Simulation summary

Q: What does MVS give for C6N4 in P21/c ((010) in-plane biaxial strain of +0.8%)?
A: The electron band mass is 1.44 m_0.

Q: What does HSE06 give for Cd2Be4Se3Te3 in P3m1 ((0001) in-plane biaxial strain of +1.6%)?
A: The calculated bandgap is 1.41 eV.

Task: estimate the PBEsol result for Al6P3AsSb2 in P3m1.
Answer: Debye temperature Θ_D from the average sound velocity 384.7 K

Q: What does rev-vdW-DF2 give for WTiSSe2Te in P3m1?
A: The electronic DOS in a window of about ±0.4 eV centered on the Fermi energy is 0.447 states/eV per atom.

Task: estimate the HSE06 result for HgGe2SnS4 in Cmmm (remark: doubtful: it includes the strain energy of another functional's geometry).
Answer: ΔH_f -0.11 eV atom⁻¹

Task: estimate the r²SCAN result for Sn2SiSe3S in Cc.
Answer: crystallographic density D_x 4.332 g/cm3, mean nearest-neighbour distance 2.353 Å, a 11.52 Å, b-axis length 7.682 Å, lattice parameter c 9.605 Å and lattice angle β of the conventional cell 105.4 degrees

Q: What does PBEsol give for Ni5Si in Cmmm ((001) in-plane biaxial strain of +1.6%, no out-of-plane cell relaxation)?
A: The mean nearest-neighbour distance is 2.442 Å, the shortest Si nearest-neighbour distance is 2.447 Å and the d_max from Si to its first coordination shell is 2.489 Å.

Task: estimate the M08-SO result for In6S7 in P21/m (remark: doubtful: the step to a band edge, which was taken from another method's bands, may not hold here).
Answer: calculated minimum direct band gap 2.697 eV
In experiments on In6S7 (P21/m), the band gap is 0.64 eV (single crystal, electrical conductivity and Hall coefficient against temperature).

Q: What does rev-vdW-DF2 give for SrBi2O4 in C2/m?
A: The calculated bandgap is 2.47 eV.

Q: What does PBEsol give for MnPd in P4/mmm (at p = 6 GPa) (remark: not the ground state; doubtful)?
A: The lattice parameter c is 3.402 Å and the d_max from Mn to its first coordination shell is 2.861 Å.
Measurements on MnPd (P4/mmm) at ambient pressure find a = 2.877, c = 3.585 Å (diffraction).

Q: What does r²SCAN give for LaYCu2Si2 in P-3m1?
A: The ΔH_f is -0.72 eV atom⁻¹.

Q: What does Hartree-Fock give for BaCaNH in P63mc (+2.4% uniaxial strain along [0001])?
A: The calculated bandgap is 8.68 eV.

Q: What does SevenNet-0 (machine-learned potential) give for YRhH6 in R-3m (-1% uniaxial strain along [0001])?
A: The strain energy is 0.278 meV per atom and the applied uniaxial stress (σ > 0 for tension) is -1.026 GPa.

Q: What does mTASK give for SnSeO in P31 (-0.5% biaxial strain in the (0001) plane)?
A: The calculated minimum direct band gap is 2.631 eV.

Task: estimate the SevenNet-l3i5 (machine-learned potential) result for Sc5Co4Sb in P4/mmm.
Answer: ΔH_f -0.44 eV atom⁻¹

Task: estimate the AM05 result for Zr3GeO8 in I-42m.
Answer: calculated bandgap 4.07 eV